First-principles data

We ran HSE on orthorhombic TiSe2 (titanium(IV) selenide) (Pbcn, No. 60) (-0.8% biaxial strain in the (001) plane) and found that its calculated band gap is 0.42 eV. When unstrained TiSe2 (1T, normal (undistorted) phase, P-3m1) is measured, the band gap is 0.08 eV (single crystal, ARPES).

We ran r2SCAN+D3(BJ) on rhombohedral Na2InRhCl6 (R3, No. 146) and found that its net magnetic moment μ is 0.20 μ_B/atom.

When Rb2Ra2S3 (C2/m) is calculated with HSE, the highest Γ-point phonon frequency of the simulation cell is 210.1 cm^-1.

We ran r²SCAN on A15 Nb3Sn (Pm-3n) (+1% uniaxial strain along [111]) (remark: without LO-TO splitting) and found that its highest-frequency Γ mode without LO–TO splitting is 204 cm^-1.

When GeP (R-3m) is calculated with rev-vdW-DF2, the calculated density is 3.963 g/cm3, the avg. NN distance rNN is 2.364 Å, the a is 3.653 Å, the unit-cell parameter c is 22.54 Å and the shortest Ge nearest-neighbor distance is 2.364 Å. In experiments on GeP (tetragonal high-pressure phase (distorted NaCl), quenched, I4mm), the density is 4.9 g/cm³ (X-ray density).

When orthorhombic Mn3Mo (Immm, No. 71) is calculated with SevenNet-0 (machine-learned potential) (remark: doubtful: it relaxed to a cell whose proportions differ from the given one's by over 8%), the mean atomic volume is 12.2 Å3/atom.

We ran GGA-PBEsol on rhombohedral LaCu (R-3m, No. 166) (on the lattice of SrCu) and found that its phonon contribution to the basal-plane electrical resistivity at 300 K is 62.75 μΩ·cm, its phonon resistivity ρph parallel to c at T = 300 K is 122.8 μΩ·cm, its dimensionless electron–phonon coupling λel-ph is 0.426 and its electron mean free path (EMFP) at 300 K is 3.212 nm.

When monoclinic LiTcCl6 (C2/m, No. 12) is calculated with rVV10 (remark: without LO-TO splitting), the highest-frequency Γ mode without LO–TO splitting is 350 cm^-1.

We ran PET-OMAD-S (machine-learned potential) on monoclinic LuScIn2N4 (P2/m, No. 10) (remark: without LO-TO splitting) and found that its highest-frequency Γ mode without LO–TO splitting is 581 cm^-1.

We ran PBEsol+SOC on Pd7Ag (Fm-3m) (remark: doubtful) and found that its electronic density of states near the Fermi level (within about 0.2 eV) is 1.550 states/eV per atom.

We ran r²SCAN on orthorhombic ordered In0.5Al0.5S (Pnma, No. 62) and found that its conduction-band effective mass is 0.33 mₑ.

We ran MS2 on orthorhombic FrCs3I4 (Cmmm, No. 65) (on the lattice of FrCs3Br4) and found that its calculated band gap is 4.53 eV.

When TiPb2S3Se3 (P3m1) is calculated with vdW-DF-cx, the electronic density of states near the Fermi level (within about 0.2 eV) is 0.249 states/eV per atom.

We ran r²SCAN on HgZnSSe (R3m) (-0.5% biaxial strain in the (0001) plane) and found that its a is 4.050 Å, its unit-cell parameter c is 40.81 Å, its calculated density is 6.481 g/cm3, its avg. NN distance rNN is 2.467 Å, its smallest first-neighbour distance of mercury is 2.506 Å and its d_max from Hg to its first coordination shell is 2.625 Å.

When trigonal InAl3P3Sb (P3m1, No. 156) is calculated with HSE, the lowest zone-center optical phonon frequency (negative if imaginary) is 51.44 cm^-1.

When monoclinic Rb2HfCl2I4 (C2/m, No. 12) (-0.5% uniaxial strain along [100]) is calculated with HSE (remark: without LO-TO splitting), the highest-frequency Γ mode without LO–TO splitting is 287 cm^-1.

We ran HSE on rock-salt lead monoselenide (Fm-3m, No. 225) and found that its highest Γ-point phonon frequency of the simulation cell is 150.1 cm^-1.

We ran GGA-PBEsol on rhombohedral AuAgCl6 (R-3, No. 148) and found that its shear modulus (VRH average) is 8.87 GPa, its VRH-averaged elastic modulus E is 22.77 GPa, its C11 is 24.38 GPa, its C12 is 6.55 GPa and its C13 is 19.83 GPa.

We ran HSE on tetragonal Ca5Cd (P4/mmm, No. 123) and found that its mean atomic volume is 38.8 Å3/atom.

We ran evGW@r2SCAN on rhombohedral MgSnBr6 (R-3, No. 148) and found that its calculated Eg^dir is 3.508 eV.

We ran HSE on Pb2SSe (I41/amd) (at 1 GPa) (remark: without LO-TO splitting) and found that its highest-frequency Γ mode without LO–TO splitting is 180 cm^-1.

We ran HSE12s+SOC on Mg3Ir2RhSn3 (P-62m) and found that its electronic density of states near the Fermi level (within about 0.2 eV) is 0.365 states/eV per atom.

When tetragonal Ga2AlBP4 (P-42m, No. 111) is calculated with GFN1-xTB (tight binding), the lowest zone-center optical phonon frequency (negative if imaginary) is 91.13 cm^-1.

We ran rVV10 on γ-GaSe (R3m) (+1.6% uniaxial strain along [11-20]) and found that its strain energy is 1.505 meV/atom and its uniaxial stress (tension positive) is 1.162 GPa.

When hexagonal CsCuS (P63/mmc, No. 194) is calculated with GGA-PBEsol, the lowest zone-center optical phonon frequency (negative if imaginary) is 47.21 cm^-1, the direction-averaged lattice contribution to the thermal conductivity at 300 K is 2.593 W/(m K), the lattice thermal conductivity perpendicular to the c axis at 300 K is 3.036 W/(m K), the κph ∥ c at 300 K is 1.706 W/(m K) and the Tr(κL)/3 at 300 K with zero isotopic mass variance is 2.610 W/(m K).

We ran LDA on rhombohedral NaIBr2 (R-3m, No. 166) and found that its mean atomic volume is 33.8 Å3/atom.

When tetragonal ordered Ge0.25Si0.75 (P-4m2, No. 115) (-0.75% biaxial strain in the (001) plane) is calculated with PET-OMAD-S (machine-learned potential), the mean atomic volume is 20.4 Å3/atom.

When orthorhombic ordered Hf0.25Zr0.75O2 (C222, No. 21) is calculated with r²SCAN, the heat of formation is -3.72 eV per atom.

We ran MACE-MPA-0 (machine-learned potential) on MgZn4O5 (C2/m) and found that its lowest zone-center optical phonon frequency (negative if imaginary) is 119.4 cm^-1.

We ran GGA-PBEsol on chalcopyrite CuBSe2 (I-42d, No. 122) (-3% biaxial strain in the (100) plane) (remark: without LO-TO splitting) and found that its highest-frequency Γ mode without LO–TO splitting is 608 cm^-1.

We ran HSE on hexagonal YNi2Al (P63/mmc, No. 194) and found that its heat of formation is -0.61 eV per atom.

We ran GGA-PBEsol on orthorhombic ordered Cs0.25K0.75Cl (Cmmm, No. 65) (+1.5% biaxial strain in the (010) plane) and found that its mean atomic volume is 34.0 Å3/atom.